ThTeF₂ [Cmcm] was studied in HSE06, where its theoretical smallest direct gap equals 2.88 eV. Within HSE06, LiCaH₃ [Pm3̄m] is found to have a theoretical smallest direct gap of 3.57 eV. Within HSE06, Rb₂Zn₂O₃ [P2₁/c] is found to have a theoretical smallest direct gap of 3.10 eV. CsScTe₂ [P6₃/mmc] was studied in HSE06, where its theoretical smallest direct gap equals 2.19 eV. Within HSE06, TlCuWS₄ [I4̄] is found to have a theoretical smallest direct gap of 2.66 eV. Within HSE06, CsZnScTe₃ [Cmcm] is found to have a theoretical smallest direct gap of 1.73 eV. Within HSE06, YCuOSe [P4/nmm] is found to have a theoretical smallest direct gap of 2.50 eV. Experimentally, it has a band gap of 2.58 eV (tetragonal layered LaCuOS-type, powder, diffuse reflectance). Within HSE06, KAu(IO3)4 [C2] is found to have a theoretical smallest direct gap of 3.78 eV. LiAgI₂ [I4₁/amd] was studied in HSE06, where its theoretical smallest direct gap equals 3.68 eV. Pr₄O₄Se₃ [Amm2] was studied in HSE06 (remark: 4f levels left out), where its theoretical smallest direct gap equals 2.34 eV. In experiments on it, the band gap is 1.87 eV (diffuse reflectance). NaAs4O6Br [R3m] was studied in HSE06, where its theoretical smallest direct gap equals 4.60 eV. Within HSE06, Cd₃O₂Cl₂ [P2₁/c] is found to have a theoretical smallest direct gap of 2.84 eV.